Calculated properties

Crystal	Symmetry	Case	Theory	Computed smallest direct gap [eV]	experimental value
Ga2AlN3	P63mc	-	HSE06@PBE	3.842	Ga2AlN3 (alloy, P63mc): band gap 4.09 eV (film, photoluminescence peak)
α-PbO2-type GeO2	Pbcn	-	r²SCANh	3.561	GeO2 (rutile, P42/mnm): band gap 4.6 eV (single crystal, spectroscopic ellipsometry)
ordered Sn0.25Si0.75O2	C2/m	+4.5% shear strain between [100] and [010]	DFT (LDA)	2.782	-
LiPN2	I-42d	-1.5% biaxial strain in the (001) plane, other dimensions held	HSE06@PBE	5.892	-
TiSiC2	Cm	at 1.5 GPa	DFT-PBE	1.011	-
Ga5AlP6	P3m1	-	HSE06@PBE	2.422	-
AgSbCl4	C2/m	+3% biaxial strain in the (100) plane, other dimensions held	vdW-DF-cx	1.397	-
Ga4TeSeS2	-	two-dimensional structure, +4% biaxial strain in its plane	PBE0@PBE	2.744	-